1. niobium gallium carbide (NbGaC2) (space group P-3m1, no. 164), (11-20)-oriented surface, slab thickness = 5.3 Å: PBE density of states within about 0.2 eV of the Fermi level 0.247 states/eV per atom
2. B1 rubidium chloride: PBEsol mean electron mass 0.42 m_e; vs experiment: electron mass 1.03 m_e (polaron mass, cyclotron resonance)
3. Pb4STe3 (space group Pm-3m, no. 221): MACE-MPA-0 (machine-learned potential) highest zone-centre vibration of the computed cell 79.97 cm⁻¹
4. 3C-SiC (space group F-43m), (110) surface, 6.2 Å film, hydrogen-capped: r2SCAN ionization energy 5.34 eV
5. cobalt platinum silicide (CoPtSi2) (space group Pmc21, no. 26), (010)-oriented surface, slab thickness = 11.8 Å: PET-OMat-S (machine-learned potential) surface energy 1.97 J/m2
6. carbon (space group Fd-3m, no. 227), (111)-oriented surface, H-passivated thin film, t = 6.2 Å: HSE06 computed smallest direct gap 3.651 eV; vs experiment: bulk C (diamond, Fd-3m): smallest direct gap 7.3 eV
7. titanium niobium aluminum carbide (TiNbAlC) (space group P-6m2, no. 187): PBEsol lattice constant a 3.052 Å, lattice constant c 13.80 Å, density 5.364 g/cm³, mean distance to the nearest neighbour 2.303 Å, shortest distance between two atoms 2.089 Å
8. MoS3Se3Te2W3 (space group Pm, no. 6): PET-OMat-S+D3(BJ) (machine-learned potential) energy of formation -0.58 eV/atom
9. KIn2Ga2 (space group I4/mmm), (100) surface, 9.2 Å film: PBE (remark: doubtful: it includes the strain energy of another functional's geometry) surface energy 0.39 J/m2
10. sanmartinite (zinc tungstate), (001)-oriented surface, slab thickness = 10.0 Å: r2SCAN electron affinity 4.59 eV
11. MgLaGa (space group P31m), Li substituting for Mg, 1 in 9: r2SCAN+rVV10 density of states within about 0.4 eV of the Fermi level 0.423 states/eV per atom
12. Co2PtNi2 (space group R3m), (11-20) surface, 7.7 Å film: PBEsol net moment 1.06 μB/atom
13. dicalcium nitride (space group R-3m, no. 166), (11-20)-oriented surface, slab thickness = 5.3 Å: PBEsol surface energy 0.95 J/m2
14. tin dioxide (space group P3221, no. 154): r2SCAN+rVV10 volume 15.4 Å³/atom; vs experiment: SnO2 (P42/mnm): volume 11.92 Å³/atom (diffraction)
15. S3SeW2 (space group Cm, no. 8): PBE+D3(BJ) static permittivity 12.2
16. rutile (titanium dioxide): r2SCAN hole mass (harmonic mean over directions) 2.470 m_e; vs experiment: TiO2 (anatase, I41/amd): hole mass 0.8 m_e
17. Cl2ILi3 (space group I4/mmm, no. 139), (110)-oriented surface, slab thickness = 13.7 Å: WC electron affinity 1.48 eV
18. hafnium zirconium titanium silicide (HfZr2TiSi4) (space group Pm, no. 6), neutral V_{Si} (site 1 of 4), 32-atom supercell, referenced to the pure elements: r2SCAN defect formation energy 2.77 eV
19. CN2Nb2Ta (space group I4mm, no. 107), P_{N} (next to 2 Nb and 4 Ta), 1 out of 10: r2SCAN lattice constant a 3.171 Å, lattice constant c 13.56 Å, mean distance from the doped site to its 6 nearest neighbours 2.464 Å, change in volume per atom 3.571 %
20. orthorhombic zinc monoantimonide (space group Pbca, no. 61), (100)-oriented surface, slab thickness = 9.4 Å: PBE+D3 ionization energy 4.77 eV
21. orthorhombic PtSi (space group Pnma), (100) surface, 11.2 Å film: PBEsol density of states within about 0.2 eV of the Fermi level 0.282 states/eV per atom
22. Co3Fe2Ni intermetallic (space group Pmm2, no. 25): PBEsol volume 10.7 Å³/atom
23. ferrous chloride (space group R-3m, no. 166), nanosheet, 3-layer slab: PBE work function 5.38 eV
24. Janus SSeSn (space group P3m1, no. 156), nanosheet, layer number N = 1: LDA (remark: doubtful) ionization energy 6.14 eV